Relaxed structures from a DFT study of interstitial Ta in Si2CN4 (Aea2)

They can include metastable forms and reference structures, such as a clean host or a free molecule. Learned potentials proposed many of the starting structures, and made any amorphous part.

A periodic cell (C24N96Si48Ta, charge +4, atomic moments summing to 0.7 μB), relaxed in r2SCAN with forces of up to 0.19 eV/Å left:
169
Lattice="0 -13.9259 0 0 0 -14.5487 10.9346 -6.963 -7.2743" pbc="T T T"
N 10.836 -8.141 -21.558
N 10.224 -17.06 -21.078
Si 7.665 -18.056 -19.386
Si 10.35 -16.673 -19.418
Si 8.698 -9.751 -19.406
N 10.777 -14.962 -19.241
N 8.472 -8.119 -19.078
C 8.276 -6.927 -19.119
N 8.108 -5.734 -19.092
N 8.86 -17.016 -18.651
N 7.498 -10.718 -18.654
N 10.204 -10.23 -18.63
Si 8.697 -16.725 -16.952
Si 7.67 -11.102 -16.987
Si 4.937 -9.8 -17.002
Si 10.373 -9.763 -16.96
Si 5.981 -4.179 -16.967
N 10.847 -8.15 -16.803
C 8.197 -13.917 -16.715
N 8.092 -12.715 -16.736
N 5.274 -8.177 -16.679
C 5.433 -6.983 -16.711
N 5.573 -5.785 -16.651
N 8.319 -15.115 -16.632
N 3.417 -10.186 -16.254
N 7.501 -17.742 -16.224
N 10.214 -17.109 -16.218
N 6.151 -10.764 -16.237
N 8.874 -10.118 -16.216
N 4.761 -3.188 -16.207
Si 7.666 -18.1 -14.556
Si 4.93 -16.728 -14.561
Si 6.006 -11.131 -14.576
Si 3.28 -9.836 -14.611
Si 2.142 -4.111 -14.596
Si 10.384 -16.758 -14.54
Si 0.507 -11.082 -14.541
Si 8.719 -9.792 -14.533
N 2.938 -8.109 -14.467
N 10.724 -15.129 -14.268
C 0.048 -13.904 -14.274
C 5.362 -13.931 -14.273
C 10.931 -13.945 -14.309
N 5.589 -12.754 -14.312
N 8.343 -8.167 -14.26
C 2.8 -6.952 -14.309
C 8.127 -6.984 -14.257
N 5.106 -15.113 -14.152
N 0.226 -12.712 -14.19
N 7.87 -5.803 -14.17
N 2.755 -5.718 -14.032
N 6.147 -17.665 -13.799
N 8.877 -17.153 -13.793
N 7.497 -10.774 -13.795
N 2.016 -10.625 -13.791
N 10.232 -10.161 -13.791
N 4.771 -10.149 -13.812
N 0.653 -3.793 -13.812
N 3.401 -3.27 -13.703
Si 6.036 -4.097 -12.154
Si 8.734 -16.777 -12.123
Si 7.672 -11.159 -12.123
Si 2.183 -10.898 -12.114
Si 4.972 -9.835 -12.144
Si 10.394 -9.803 -12.11
Si 0.495 -4.097 -12.14
Si 3.248 -2.532 -12.143
N 5.497 -8.157 -11.998
C 5.442 -6.98 -12.017
C 0.33 -6.917 -11.961
N 5.284 -5.725 -11.987
Ta 3.256 -5.228 -12.036
N 8.295 -15.178 -11.851
N 2.941 -14.888 -11.878
C 8.157 -13.98 -11.883
C 2.785 -13.685 -11.867
N 7.996 -12.786 -11.857
C 10.925 -6.995 -11.889
N 0.899 -5.795 -11.912
N 2.639 -12.505 -11.797
N 10.757 -8.188 -11.824
N 7.482 -17.752 -11.357
N 10.231 -17.147 -11.374
N 6.142 -10.781 -11.365
N 0.682 -10.577 -11.363
N 8.874 -10.183 -11.375
N 3.426 -9.92 -11.381
N 2.042 -3.593 -11.364
N 4.622 -3.353 -11.367
N 2.87 -5.605 -9.966
Si 7.646 -18.112 -9.667
Si 10.383 -16.776 -9.704
Si 4.932 -16.749 -9.662
N 5.346 -15.136 -9.726
Si 5.998 -11.124 -9.676
Si 0.521 -11.05 -9.706
Si 8.721 -9.817 -9.704
Si 3.299 -9.723 -9.668
C 0.068 -13.911 -9.557
C 5.466 -13.938 -9.583
N 0.257 -12.719 -9.558
C 2.928 -6.826 -9.641
Si 2.185 -3.975 -9.622
C 8.15 -7.011 -9.461
N 7.937 -5.823 -9.457
N 10.734 -15.145 -9.441
C 10.922 -13.957 -9.428
N 5.578 -12.751 -9.429
N 8.334 -8.199 -9.42
N 3.02 -7.983 -9.416
N 2.031 -10.616 -8.962
N 10.244 -10.153 -8.957
N 6.118 -17.729 -8.935
N 8.866 -17.144 -8.948
N 7.516 -10.796 -8.945
N 4.795 -10.105 -8.947
N 0.666 -3.801 -8.936
N 3.41 -3.079 -8.894
Si 8.694 -16.738 -7.284
Si 2.203 -11.054 -7.287
Si 7.676 -11.12 -7.261
Si 10.368 -9.733 -7.302
Si 4.955 -9.774 -7.246
Si 0.524 -4.159 -7.233
Si 5.968 -4.144 -7.236
Si 3.255 -2.748 -7.188
N 2.608 -12.679 -7.139
N 8.304 -15.118 -7.038
C 2.74 -13.871 -7.048
C 8.207 -13.917 -7.023
N 5.366 -8.159 -6.994
C 5.459 -6.958 -7.015
N 0.221 -5.796 -7.038
N 5.536 -5.754 -6.997
N 2.875 -15.065 -6.92
N 8.13 -12.714 -6.94
N 7.497 -17.72 -6.519
N 0.683 -10.75 -6.537
N 6.15 -10.781 -6.532
N 3.417 -10.097 -6.532
N 8.872 -10.093 -6.533
N 2.046 -3.775 -6.516
N 4.782 -3.131 -6.503
Si 0.523 -11.142 -4.866
Si 5.991 -11.125 -4.853
Si 4.939 -16.732 -4.816
Si 3.248 -9.781 -4.844
Si 2.203 -4.167 -4.838
C 5.481 -13.936 -4.555
N 0.152 -12.764 -4.619
N 5.648 -12.744 -4.559
C 2.732 -6.976 -4.587
N 2.599 -5.778 -4.582
N 5.321 -15.13 -4.481
N 2.865 -8.172 -4.526
N 6.142 -17.738 -4.088
N 2.035 -10.778 -4.117
N 4.772 -10.15 -4.119
N 0.674 -3.83 -4.1
N 3.411 -3.178 -4.095
Si 2.176 -11.148 -2.449
Si 0.502 -4.191 -2.434
Si 3.255 -2.815 -2.434
C 2.691 -13.961 -2.15
N 2.544 -12.767 -2.154
N 2.833 -15.158 -2.063
N 0.194 -5.805 -2.055
N 0.675 -10.766 -1.671
N 2.047 -3.835 -1.691

A periodic cell (C12N48Si24Ta, charge +3), relaxed in r2SCAN with forces of up to 0.21 eV/Å left:
85
Lattice="10.9346 0 0 5.4673 -6.963 -7.2743 5.4673 6.963 -7.2743" pbc="T T T"
C 10.898 0.122 -14.361
C 16.446 -0.069 -14.302
N 13.584 1.137 -12.243
C 13.592 -0.02 -11.996
C 19.176 0.022 -11.775
N 18.965 1.207 -11.828
N 13.544 -1.214 -11.565
N 19.401 -1.161 -11.648
N 11.602 2.984 -11.38
Si 13.102 -4.277 -9.695
Si 7.576 -4.136 -9.692
Si 10.386 -3.066 -9.693
Si 15.751 -2.667 -9.719
Si 11.546 2.662 -9.679
Si 16.937 2.938 -9.688
Si 14.179 4.142 -9.688
Si 8.776 4.162 -9.694
N 11.213 -1.482 -9.487
Ta 13.084 -0.86 -9.492
N 15.488 -0.923 -9.504
C 10.961 -0.179 -9.544
C 16.098 0.171 -9.488
N 11.86 0.817 -9.517
N 16.598 1.244 -9.42
N 17.01 -3.55 -8.961
N 8.855 -3.207 -8.958
N 14.151 -3.008 -8.999
N 11.565 -4.055 -8.931
N 13.006 3.14 -8.891
N 7.498 3.278 -8.943
N 10.238 3.531 -8.938
N 15.694 3.843 -8.928
N 13.522 -1.084 -7.408
Si 5.918 -4.014 -7.303
Si 8.719 -2.766 -7.298
Si 7.635 2.872 -7.281
Si 10.395 4.093 -7.296
Si 15.867 4.256 -7.252
Si 11.414 -4.256 -7.215
Si 14.103 -2.796 -7.241
Si 13.14 2.945 -7.189
N 10.846 5.713 -7.221
N 5.511 -5.635 -7.085
N 8.449 -1.119 -7.112
C 8.24 0.069 -7.096
C 13.574 0.113 -7.005
N 8.049 1.259 -7.037
N 5.362 5.879 -7.027
N 11.113 -5.854 -6.778
N 13.572 1.273 -6.769
N 12.929 -3.761 -6.499
N 7.433 -3.657 -6.55
N 10.208 -3.212 -6.535
N 15.639 -3.04 -6.528
N 6.122 3.225 -6.525
N 11.592 3.154 -6.49
N 8.848 3.868 -6.52
N 14.338 3.926 -6.485
Si 7.651 -4.118 -4.927
Si 10.366 -2.803 -4.862
Si 5.961 2.73 -4.889
Si 13.12 -4.137 -4.816
Si 4.948 -2.857 -4.805
Si 11.403 2.834 -4.807
Si 8.658 4.097 -4.844
Si 14.183 4.183 -4.782
N 5.623 1.09 -4.702
N 10.669 -1.156 -4.636
C 5.561 -0.108 -4.599
C 10.81 0.042 -4.587
N 5.509 -1.31 -4.452
N 10.946 1.242 -4.495
N 11.603 -3.733 -4.091
N 8.863 -3.249 -4.083
N 3.411 -3.148 -4.1
N 7.476 3.09 -4.095
N 12.927 3.201 -4.092
N 4.746 3.656 -4.089
N 10.198 3.902 -4.106
N 8.272 -1.205 -2.208
C 8.291 -0.005 -2.164
N 3.117 -1.13 -2.14
C 2.725 0.019 -2.149
N 2.334 1.171 -2.112
N 8.326 1.207 -2.062

A periodic cell (C12N48Si24Ta, charge +1), relaxed in r2SCAN with forces of up to 0.55 eV/Å left:
85
Lattice="10.9346 0 0 5.4673 -6.963 -7.2743 5.4673 6.963 -7.2743" pbc="T T T"
C 16.382 -0.088 -14.242
C 10.92 0.079 -14.245
N 13.544 1.214 -11.961
N 13.85 -1.18 -11.88
C 13.686 0.015 -11.938
C 19.101 -0.003 -11.821
N 18.998 1.198 -11.839
N 19.189 -1.203 -11.749
N 10.249 -3.091 -11.314
Si 7.65 -4.178 -9.654
Si 13.134 -4.179 -9.678
Si 15.858 -2.82 -9.676
Si 11.444 2.683 -9.653
Si 14.174 4.14 -9.661
Si 10.409 -2.807 -9.625
Si 16.901 2.816 -9.636
Si 8.726 4.128 -9.641
N 11.121 1.048 -9.508
N 16.178 -1.185 -9.371
C 16.339 0.01 -9.403
N 16.481 1.207 -9.351
N 10.873 -1.283 -8.978
N 11.596 -3.897 -8.928
N 17.074 -3.768 -8.907
N 8.858 -3.16 -8.922
N 14.329 -3.172 -8.916
N 12.985 3.13 -8.922
N 7.492 3.157 -8.905
N 10.232 3.699 -8.916
N 15.702 3.828 -8.908
C 11.017 0.029 -8.755
Si 11.462 -4.286 -7.263
Si 8.722 -2.795 -7.264
Si 5.974 -4.08 -7.23
Si 14.174 -2.859 -7.248
Si 7.625 2.827 -7.228
Si 13.163 2.879 -7.243
Si 10.409 4.047 -7.249
Si 15.862 4.218 -7.233
N 13.477 -1.213 -7.007
N 8.85 -1.089 -6.96
C 8.333 0.035 -6.992
C 13.699 0.03 -7.038
N 7.876 1.135 -6.966
N 13.707 1.212 -6.998
N 10.802 5.681 -6.995
N 5.282 5.849 -6.991
N 11.023 -5.845 -6.875
N 5.62 -5.69 -6.888
Ta 11.307 -1.144 -6.937
N 12.944 -3.8 -6.486
N 7.479 -3.648 -6.475
N 10.29 -3.168 -6.541
N 15.685 -3.083 -6.484
N 11.64 3.092 -6.495
N 6.133 3.231 -6.477
N 8.896 3.712 -6.483
N 14.35 3.841 -6.469
C 11.033 0.08 -5.171
N 10.907 -1.224 -4.883
Si 13.13 -4.154 -4.789
Si 7.646 -4.124 -4.815
Si 4.927 -2.792 -4.774
Si 10.408 -2.837 -4.781
Si 11.453 2.732 -4.798
Si 5.971 2.867 -4.798
Si 8.736 4.141 -4.818
Si 14.17 4.16 -4.775
C 5.43 0.042 -4.559
N 5.552 1.243 -4.552
N 5.298 -1.159 -4.524
N 11.084 1.123 -4.446
N 6.136 -3.799 -4.055
N 8.885 -3.163 -4.069
N 3.392 -3.147 -4.06
N 12.986 3.12 -4.061
N 7.502 3.187 -4.063
N 10.251 3.773 -4.071
N 11.603 -3.818 -4.047
C 8.196 -0.016 -2.158
N 2.917 -1.207 -2.064
N 8.278 -1.217 -2.126
C 2.74 -0.014 -2.082
N 8.102 1.186 -2.118
N 2.58 1.182 -2.025

A periodic cell (C12N48Si24Ta, charge +1), relaxed in r2SCAN with forces of up to 0.70 eV/Å left:
85
Lattice="10.9346 0 0 5.4673 -6.963 -7.2743 5.4673 6.963 -7.2743" pbc="T T T"
C 10.941 0.02 -14.253
C 16.371 0.023 -14.329
C 19.071 -0.039 -11.862
C 13.639 0.063 -11.888
N 18.946 1.162 -11.859
N 13.617 1.264 -11.899
N 19.182 -1.243 -11.795
N 13.654 -1.149 -11.817
Si 7.613 -4.209 -9.712
Si 13.143 -4.095 -9.658
Si 10.365 -2.835 -9.715
Si 15.866 -2.769 -9.679
Si 11.481 2.809 -9.712
Si 16.911 2.836 -9.694
Si 8.736 4.113 -9.716
Si 14.188 4.237 -9.669
N 10.71 -1.206 -9.481
C 10.92 -0.016 -9.493
N 16.275 -1.171 -9.358
C 16.372 0.029 -9.436
N 11.121 1.172 -9.443
N 16.474 1.228 -9.442
N 11.609 -3.78 -8.961
N 17.053 -3.796 -8.956
N 8.86 -3.245 -8.977
N 7.528 3.106 -8.957
N 12.989 3.185 -8.959
N 10.246 3.768 -8.96
N 15.725 3.84 -8.952
N 14.343 -3.123 -8.94
Si 5.974 -4.122 -7.264
Si 11.463 -4.137 -7.275
Si 8.731 -2.847 -7.321
Si 13.111 2.823 -7.283
Si 7.651 2.867 -7.275
Si 10.391 4.174 -7.301
Si 15.835 4.198 -7.276
Si 14.187 -2.788 -7.249
N 8.416 -1.137 -7.225
C 8.235 0.03 -7.08
N 5.661 -5.753 -6.978
N 11.039 -5.743 -7.022
N 13.733 -1.19 -6.994
C 13.602 0.007 -7.01
N 13.436 1.2 -6.961
N 10.747 5.793 -7.02
N 5.306 5.79 -6.902
N 8.097 1.224 -6.752
N 12.979 -3.802 -6.529
N 7.495 -3.706 -6.521
N 10.241 -3.141 -6.539
N 15.705 -3.144 -6.526
N 6.127 3.194 -6.544
N 11.583 3.191 -6.533
N 8.865 3.838 -6.529
N 14.328 3.785 -6.526
Si 13.156 -4.158 -4.851
Si 10.417 -2.815 -4.856
Si 4.972 -2.733 -4.85
Si 5.94 2.849 -4.878
Si 11.361 2.85 -4.871
Si 14.12 4.115 -4.857
Si 8.713 4.256 -4.863
Si 7.683 -4.077 -4.843
N 5.308 -1.105 -4.678
N 10.845 -1.139 -4.665
C 10.763 0.053 -4.688
N 10.523 1.276 -4.67
C 6.122 -0.139 -4.632
N 5.989 1.181 -4.59
Ta 8.036 0.895 -4.489
N 6.163 -3.78 -4.106
N 11.632 -3.759 -4.099
N 3.443 -3.18 -4.114
N 8.886 -3.059 -4.108
N 7.542 3.137 -4.137
N 12.908 3.072 -4.129
N 4.717 3.747 -4.11
N 10.222 3.898 -4.103
C 8.248 -0.084 -2.648
N 8.112 1.228 -2.438
C 2.669 -0.061 -2.176
N 2.477 1.13 -2.168
N 2.836 -1.252 -2.114
N 8.405 -1.125 -1.941

A periodic cell (C12N48Si24Ta, charge -1), relaxed in r2SCAN with forces of up to 0.66 eV/Å left:
85
Lattice="10.9346 0 0 5.4673 -6.963 -7.2743 5.4673 6.963 -7.2743" pbc="T T T"
C 10.938 0.024 -14.271
C 16.398 0.008 -14.333
C 19.083 -0.05 -11.861
C 13.667 0.098 -11.912
N 18.918 1.147 -11.861
N 13.611 1.296 -11.917
N 19.242 -1.251 -11.804
N 13.71 -1.112 -11.847
Si 7.638 -4.187 -9.7
Si 13.147 -4.163 -9.686
Si 10.381 -2.868 -9.719
Si 15.859 -2.773 -9.686
Si 11.488 2.792 -9.714
Si 16.911 2.853 -9.707
Si 8.736 4.106 -9.706
Si 14.18 4.228 -9.682
N 10.802 -1.239 -9.567
C 10.952 -0.043 -9.538
N 11.121 1.151 -9.48
N 16.484 1.232 -9.46
C 16.343 0.037 -9.426
N 16.176 -1.155 -9.334
N 11.622 -3.811 -8.96
N 17.069 -3.771 -8.955
N 8.88 -3.228 -8.969
N 7.52 3.125 -8.952
N 12.998 3.145 -8.958
N 10.253 3.748 -8.958
N 14.347 -3.187 -8.943
N 15.716 3.838 -8.944
Si 6.003 -4.108 -7.266
Si 11.434 -4.129 -7.264
Si 14.181 -2.828 -7.264
Si 8.723 -2.696 -7.308
N 8.377 -1.057 -7.321
Si 7.673 2.803 -7.261
Si 13.112 2.8 -7.277
Si 10.407 4.151 -7.293
Si 15.84 4.182 -7.27
N 5.678 -5.75 -6.994
N 11.031 -5.754 -7.012
N 13.754 -1.215 -7.038
C 13.615 -0.02 -7.023
N 13.474 1.177 -6.964
N 10.816 5.77 -7.038
N 5.28 5.797 -6.923
N 8.074 1.244 -6.695
C 8.228 -0.059 -6.552
N 12.973 -3.82 -6.527
N 7.507 -3.684 -6.535
N 15.698 -3.17 -6.523
N 10.243 -3.118 -6.544
N 6.136 3.198 -6.541
N 11.588 3.153 -6.524
N 14.329 3.768 -6.522
N 8.869 3.865 -6.543
Si 7.711 -4.033 -4.864
Si 10.44 -2.669 -4.863
Si 5.997 2.811 -4.881
Si 8.741 4.276 -4.872
Si 13.122 -4.158 -4.841
Si 4.962 -2.777 -4.849
Si 11.339 2.774 -4.848
Si 14.136 4.082 -4.846
N 5.304 -1.141 -4.661
N 10.97 -1.069 -4.681
C 6.044 -0.136 -4.656
C 10.253 -0.009 -4.668
Ta 8.295 0.944 -4.579
N 6.055 1.142 -4.592
N 10.437 1.309 -4.621
N 6.176 -3.776 -4.107
N 11.616 -3.738 -4.104
N 3.441 -3.207 -4.108
N 8.902 -3.056 -4.105
N 12.915 3.064 -4.123
N 7.566 3.2 -4.141
N 4.736 3.682 -4.114
N 10.255 3.937 -4.112
C 8.213 -0.132 -2.687
N 8.089 1.169 -2.457
C 2.691 -0.048 -2.176
N 2.897 -1.235 -2.13
N 2.485 1.14 -2.14
N 8.314 -1.162 -1.945

A periodic cell (C12N48Si24Ta, charge -3), relaxed in r2SCAN with forces of up to 0.63 eV/Å left:
85
Lattice="10.9346 0 0 5.4673 -6.963 -7.2743 5.4673 6.963 -7.2743" pbc="T T T"
C 10.994 -0.04 -14.297
C 16.441 0.048 -14.301
N 19.303 -1.21 -11.991
C 19.136 -0.018 -11.938
N 13.52 1.209 -11.942
N 18.941 1.172 -11.864
C 13.729 0.028 -11.85
N 13.968 -1.149 -11.719
N 10.796 -1.041 -9.78
Si 7.718 -4.103 -9.686
Si 13.145 -4.083 -9.665
Si 15.894 -2.83 -9.685
Si 10.441 -2.663 -9.725
Si 11.423 2.779 -9.665
Si 16.958 2.81 -9.678
Si 8.72 4.155 -9.685
Si 14.21 4.178 -9.686
N 16.352 -1.214 -9.526
C 16.468 -0.018 -9.468
N 16.596 1.18 -9.392
N 10.945 1.257 -9.211
N 8.914 -3.106 -8.96
C 11.045 -0.064 -8.956
N 12.959 3.251 -8.965
N 17.112 -3.8 -8.934
N 11.627 -3.713 -8.94
N 14.378 -3.137 -8.921
N 7.54 3.156 -8.917
N 15.724 3.763 -8.931
N 10.256 3.892 -8.949
Si 6.019 -4.137 -7.253
Si 11.434 -4.057 -7.266
Si 8.714 -2.63 -7.284
Si 13.165 2.752 -7.332
Si 15.92 4.079 -7.255
Si 10.415 4.215 -7.266
Si 14.173 -2.707 -7.229
C 8.996 0.026 -7.156
N 13.33 1.125 -7.232
Si 7.82 2.733 -7.233
N 8.223 -1.028 -7.115
N 5.714 -5.809 -7.018
N 11.007 -5.711 -7.047
N 13.927 -1.106 -6.967
Ta 11.045 0.743 -6.969
N 8.697 1.324 -6.964
N 5.346 5.726 -6.975
C 13.047 -0.146 -6.925
N 10.952 5.799 -6.949
N 11.569 3.093 -6.563
N 12.969 -3.799 -6.522
N 7.525 -3.711 -6.524
N 15.693 -3.225 -6.506
N 10.239 -3.08 -6.511
N 6.221 3.094 -6.527
N 14.382 3.709 -6.533
N 8.878 3.959 -6.519
C 10.825 -0.128 -5.048
Si 7.668 -4.108 -4.853
Si 14.229 4.111 -4.865
Si 13.109 -4.151 -4.848
Si 4.926 -2.849 -4.84
Si 10.398 -2.726 -4.81
Si 11.479 2.725 -4.816
Si 6.037 2.791 -4.838
Si 8.769 4.182 -4.821
N 11.237 1.102 -4.69
C 5.516 -0.037 -4.588
N 5.307 -1.223 -4.54
N 5.733 1.15 -4.54
N 10.717 -1.168 -4.286
N 6.142 -3.819 -4.091
N 11.601 -3.801 -4.087
N 3.407 -3.197 -4.085
N 8.877 -3.176 -4.075
N 7.533 3.224 -4.08
N 12.99 3.199 -4.095
N 4.793 3.737 -4.109
N 10.265 3.728 -4.082
N 2.826 -1.179 -2.174
C 2.734 0.024 -2.202
C 8.227 0.043 -2.161
N 2.66 1.228 -2.155
N 8.045 1.237 -2.15
N 8.394 -1.15 -2.095

A periodic cell (C24N96Si48Ta, charge -3), relaxed in r2SCAN with forces of up to 0.10 eV/Å left:
169
Lattice="0 -13.9259 0 0 0 -14.5487 10.9346 -6.963 -7.2743" pbc="T T T"
N 10.238 -16.984 -21.066
C 10.809 -14.041 -19.584
Si 7.683 -18.038 -19.432
Si 10.397 -16.633 -19.369
Si 8.754 -9.739 -19.377
N 8.025 -5.761 -19.226
C 8.225 -6.944 -19.129
N 8.424 -8.126 -18.965
N 10.694 -15.08 -18.818
N 8.883 -17.125 -18.629
N 7.538 -10.728 -18.635
N 10.261 -10.164 -18.64
Si 8.739 -16.753 -16.97
Si 7.685 -11.124 -16.967
Si 4.955 -9.793 -16.968
Si 10.415 -9.804 -16.971
Si 5.995 -4.154 -16.983
N 5.425 -8.177 -16.801
C 5.506 -6.976 -16.772
C 8.209 -13.95 -16.715
N 8.074 -12.751 -16.725
N 10.796 -8.177 -16.69
N 5.624 -5.777 -16.711
N 8.317 -15.148 -16.622
N 7.511 -17.731 -16.228
N 10.245 -17.153 -16.208
N 6.168 -10.771 -16.211
N 8.903 -10.161 -16.209
N 3.444 -10.088 -16.206
N 4.774 -3.182 -16.238
Si 7.662 -18.09 -14.558
Si 4.92 -16.772 -14.556
Si 2.207 -4.196 -14.609
Si 10.416 -16.789 -14.542
Si 5.98 -11.114 -14.532
Si 0.498 -11.002 -14.545
Si 8.732 -9.813 -14.535
Si 3.241 -9.643 -14.511
N 2.391 -5.817 -14.498
N 10.778 -15.155 -14.287
N 5.279 -15.14 -14.278
C 0.044 -13.856 -14.29
C 5.458 -13.948 -14.31
N 5.64 -12.756 -14.282
N 0.087 -12.653 -14.31
N 8.372 -8.182 -14.272
C 8.194 -6.991 -14.315
N 8.021 -5.799 -14.298
N 3.01 -8.042 -14.249
C 2.118 -7.092 -14.199
Ta 0.106 -6.188 -14.243
N 0.015 -1.144 -14.209
N 6.152 -17.723 -13.8
N 8.9 -17.156 -13.805
N 7.509 -10.768 -13.785
N 2.04 -10.736 -13.807
N 4.773 -10.153 -13.78
N 10.247 -10.17 -13.789
N 0.616 -3.849 -13.846
N 3.406 -3.213 -13.808
Si 8.745 -16.765 -12.131
Si 2.185 -11.093 -12.142
Si 7.678 -11.126 -12.104
Si 4.941 -9.807 -12.111
Si 10.405 -9.807 -12.107
Si 0.52 -4.23 -12.109
Si 6.007 -4.169 -12.121
Si 3.262 -2.835 -12.137
N 8.313 -15.141 -11.963
N 2.935 -15.118 -11.894
C 2.745 -13.926 -11.914
C 8.212 -13.943 -11.919
N 2.56 -12.735 -11.874
N 8.078 -12.745 -11.854
N 10.786 -8.171 -11.879
C 5.488 -6.997 -11.877
N 0.276 -5.846 -11.95
N 5.648 -5.801 -11.875
N 5.355 -8.193 -11.799
N 7.519 -17.721 -11.378
N 10.247 -17.122 -11.382
N 6.162 -10.784 -11.351
N 0.676 -10.746 -11.384
N 3.429 -10.168 -11.356
N 8.882 -10.131 -11.367
N 2.036 -3.765 -11.379
N 4.775 -3.214 -11.38
N 10.793 -14.943 -9.789
Si 7.727 -18.021 -9.687
Si 4.938 -16.779 -9.704
Si 10.439 -16.564 -9.722
Si 0.544 -11.107 -9.718
Si 6.047 -11.145 -9.665
Si 3.295 -9.805 -9.684
Si 8.718 -9.759 -9.683
Si 2.197 -4.174 -9.72
N 5.267 -15.145 -9.463
C 5.487 -13.961 -9.45
N 8.247 -8.14 -9.473
C 2.761 -6.987 -9.465
C 8.183 -6.934 -9.475
N 2.586 -5.794 -9.454
C 0.032 -0.019 -9.463
N 0.211 -12.753 -9.443
N 5.676 -12.772 -9.397
N 2.967 -8.172 -9.393
N 8.111 -5.73 -9.424
N 10.93 -12.652 -9.197
N 6.174 -17.723 -8.961
N 8.911 -17.017 -8.968
N 10.253 -10.001 -8.955
N 3.423 -3.221 -8.953
N 2.057 -10.756 -8.941
N 7.554 -10.779 -8.921
N 4.809 -10.184 -8.934
N 0.697 -3.805 -8.939
Si 8.716 -16.537 -7.293
Si 2.232 -11.127 -7.27
Si 5.015 -9.843 -7.258
Si 10.406 -9.68 -7.269
Si 0.531 -4.174 -7.267
Si 6.044 -4.15 -7.283
Si 3.265 -2.87 -7.278
C 8.993 -13.894 -7.151
Si 7.838 -11.193 -7.233
N 8.209 -14.941 -7.116
C 2.746 -13.963 -7.054
N 2.893 -15.16 -7.024
N 2.595 -12.767 -7.029
N 5.396 -8.205 -6.992
C 0 -6.998 -7.043
C 5.554 -7.006 -7.043
N 0.155 -5.802 -7.017
N 5.717 -5.808 -7.039
N 8.702 -12.599 -6.947
N 7.53 -17.633 -6.543
N 0.719 -10.77 -6.515
N 6.227 -10.846 -6.532
N 3.475 -10.186 -6.521
N 8.87 -9.948 -6.523
N 2.041 -3.818 -6.511
N 4.773 -3.241 -6.532
Si 4.932 -16.773 -4.864
Si 6.051 -11.149 -4.852
Si 0.548 -11.101 -4.825
Si 3.307 -9.807 -4.847
Si 2.184 -4.167 -4.821
N 5.285 -15.142 -4.623
C 5.512 -13.96 -4.617
C 0.033 -13.941 -4.619
N 0.223 -12.751 -4.586
N 2.99 -8.163 -4.625
C 2.768 -6.98 -4.611
N 2.578 -5.789 -4.569
N 5.716 -12.774 -4.53
N 6.155 -17.725 -4.112
N 2.064 -10.729 -4.085
N 4.81 -10.197 -4.097
N 0.669 -3.817 -4.087
N 3.413 -3.182 -4.111
Si 2.202 -11.035 -2.383
Si 0.47 -4.172 -2.379
Si 3.255 -2.786 -2.439
N 2.982 -15.055 -2.222
C 2.762 -13.868 -2.2
N 2.555 -12.682 -2.127
N 0.688 -10.657 -1.671
C 0.102 -7.012 -1.681
N 2.013 -3.69 -1.698

A periodic cell (C12N48Si24Ta, charge +2, atomic moments summing to 0.7 μB), relaxed in r2SCAN with forces of up to 0.13 eV/Å left:
85
Lattice="10.9346 0 0 5.4673 -6.963 -7.2743 5.4673 6.963 -7.2743" pbc="T T T"
C 16.332 -0.1 -14.284
C 10.899 0.042 -14.274
C 13.667 0.031 -11.973
N 13.585 1.235 -11.994
N 19.203 -1.254 -11.852
N 13.772 -1.171 -11.916
C 19.076 -0.058 -11.823
N 18.921 1.134 -11.729
Si 7.636 -4.197 -9.682
Si 13.13 -4.228 -9.727
Si 10.408 -2.908 -9.687
Si 15.826 -2.809 -9.676
N 11.11 0.98 -9.71
Si 11.432 2.635 -9.724
Si 16.889 2.81 -9.672
Si 8.731 4.094 -9.7
Si 14.141 4.099 -9.682
C 16.31 0.007 -9.405
N 16.477 1.2 -9.395
N 16.125 -1.184 -9.327
N 10.895 -1.359 -9.098
N 11.587 -3.974 -8.971
N 17.057 -3.784 -8.954
N 8.86 -3.197 -8.959
C 11.047 -0.039 -8.957
N 12.972 3.04 -8.956
N 7.479 3.163 -8.95
N 10.222 3.634 -8.954
N 15.683 3.819 -8.954
N 14.305 -3.219 -8.945
Si 11.457 -4.326 -7.294
Si 5.978 -4.115 -7.274
Si 14.144 -2.952 -7.269
Si 8.731 -2.795 -7.309
Si 7.614 2.848 -7.278
Si 13.113 2.795 -7.271
Si 10.389 4.04 -7.299
Si 15.826 4.186 -7.273
Ta 11.218 -1.036 -7.107
C 8.358 0.052 -7.058
N 10.818 5.664 -7.061
N 13.394 -1.336 -7.013
N 8.91 -1.069 -7.021
C 13.563 -0.092 -7.016
N 7.902 1.146 -7.029
N 16.099 5.828 -7.004
N 10.9 -5.853 -6.895
N 5.694 -5.742 -6.943
N 13.451 1.094 -6.934
N 10.329 -3.121 -6.592
N 12.959 -3.95 -6.519
N 7.482 -3.635 -6.522
N 15.674 -3.146 -6.53
N 11.591 3.061 -6.504
N 6.122 3.221 -6.529
N 8.88 3.726 -6.519
N 14.328 3.728 -6.514
Si 7.646 -4.119 -4.866
N 10.914 -1.199 -4.915
Si 5.974 2.823 -4.861
Si 8.692 4.165 -4.855
Si 13.127 -4.226 -4.814
Si 10.399 -2.883 -4.825
Si 4.914 -2.829 -4.831
Si 11.433 2.849 -4.804
Si 14.175 4.108 -4.831
N 5.259 -1.193 -4.6
C 5.432 0.001 -4.634
C 10.941 0.014 -4.631
N 5.594 1.196 -4.631
N 11.013 1.189 -4.444
N 6.144 -3.8 -4.101
N 11.601 -3.814 -4.086
N 3.389 -3.203 -4.111
N 8.877 -3.144 -4.111
N 12.967 3.109 -4.092
N 7.491 3.168 -4.107
N 4.769 3.793 -4.091
N 10.217 3.826 -4.092
C 8.163 -0.071 -2.204
C 2.746 -0.041 -2.151
N 8.138 1.134 -2.237
N 8.197 -1.274 -2.12
N 2.96 -1.228 -2.137
N 2.528 1.147 -2.113
